{"formula": "FeVN2", "sg": "P63/mmc", "xc": "r2SCAN", "computed band gap [eV]": 0.0}
{"formula": "Tl2Au4Se3", "sg": "Pmmn", "xc": "PBE", "computed band gap [eV]": 1.1}
{"formula": "Mg2MnH7", "sg": "P-42m", "xc": "HSE06", "computed band gap [eV]": 2.9}
{"formula": "FSTb", "sg": "#62", "xc": "PBE", "remark": "4f levels left out", "computed band gap [eV]": 2.4}
{"formula": "LuY(BO3)2", "sg": "P21", "xc": "PBE", "computed band gap [eV]": 5.1}
{"formula": "CuF4K", "sg": "#140", "xc": "HSE06", "computed band gap [eV]": 4.2}
{"formula": "Ge6Ni7Pt5", "sg": "#38", "case": "spin-unpolarized", "xc": "r2SCAN", "computed band gap [eV]": 0.0}
{"formula": "CaCuLa3Sb4", "sg": "#160", "xc": "PBE", "computed band gap [eV]": 0.0}
{"formula": "La6WO12", "sg": "R-3", "xc": "PBE", "computed band gap [eV]": 3.2}
{"formula": "Br2LiO4Sb3", "sg": "#38", "xc": "HSE06", "computed band gap [eV]": 2.5}
{"formula": "(H3O)I·H2O", "sg": "P1", "xc": "HSE06", "computed band gap [eV]": 4.5}
{"formula": "Ca8N5", "sg": "#216", "xc": "r2SCAN", "computed band gap [eV]": 0.0}
{"formula": "HfZr2Rh3Bi3", "sg": "Imm2", "xc": "r2SCAN+D4", "computed band gap [eV]": 1.1}
{"formula": "PTeO3F3", "sg": "Cc", "xc": "r2SCAN", "computed band gap [eV]": 5.2}
{"formula": "Ge4P3H7", "sg": "R3", "xc": "HSE06", "computed band gap [eV]": 3.8}
{"formula": "BiO3Sb", "sg": "#216", "xc": "PBE", "computed band gap [eV]": 2.9}
{"formula": "CuMn2F6", "sg": "P42/mnm", "xc": "r2SCAN+U", "computed band gap [eV]": 0.4}
{"formula": "CP3V5", "sg": "#193", "xc": "PBE", "computed band gap [eV]": 0.0}
{"formula": "CGeSc3", "sg": "#221", "xc": "r2SCAN", "computed band gap [eV]": 0.0}
{"formula": "BeF4Hg", "sg": "#63", "xc": "HSE06", "computed band gap [eV]": 4.4}
{"formula": "Cl2NaTl", "sg": "#166", "xc": "HSE06", "computed band gap [eV]": 3.8}
{"formula": "BeCrN2", "sg": "#160", "xc": "r2SCAN", "computed band gap [eV]": 0.5}
{"formula": "AgF6Nb", "sg": "#132", "xc": "HSE06", "computed band gap [eV]": 4.7}
{"formula": "PbCO3", "sg": "R-3c", "experimental value": "PbCO3 (Pnma): band gap = 4.4 eV", "xc": "PBE0", "computed band gap [eV]": 5.2}
{"formula": "NiP4Si3", "sg": "#121", "xc": "HSE06", "computed band gap [eV]": 0.9}
{"formula": "CaPbF4", "sg": "I41/amd", "xc": "HSE06 with spin-orbit coupling", "computed band gap [eV]": 5.7}
{"formula": "Na6O8S3", "sg": "#225", "xc": "r2SCAN+rVV10", "computed band gap [eV]": 3.3}
{"formula": "ε-thulium(III) sulfide", "experimental value": "Tm2S3 (cubic): band gap = 2.43 eV", "xc": "HSE06", "remark": "4f levels left out", "computed band gap [eV]": 3.4}
{"formula": "Bi2ClGdO4", "sg": "#123", "experimental value": "band gap = 2.34 eV (powder, diffuse reflectance)", "xc": "r2SCAN+rVV10", "computed band gap [eV]": 1.7}
{"formula": "zinc gallium selenide (ZnGa2Se4)", "sg": "#227", "experimental value": "ZnGa2Se4 (phase not stated): band gap = 2.2 eV (298 K, approximate; structure uncertain)", "xc": "HSE06+D3", "computed band gap [eV]": 1.5}
{"formula": "Lu5YO9", "sg": "Cm", "xc": "r2SCAN", "computed band gap [eV]": 4.4}
{"formula": "AsClHg3S4", "sg": "#160", "experimental value": "AsClHg3S4 (P63mc): optical gap = 2.41 eV (taken as an indirect gap, at room temperature, from a Tauc plot of absorption, on a single crystal)", "xc": "HSE06", "computed band gap [eV]": 2.5}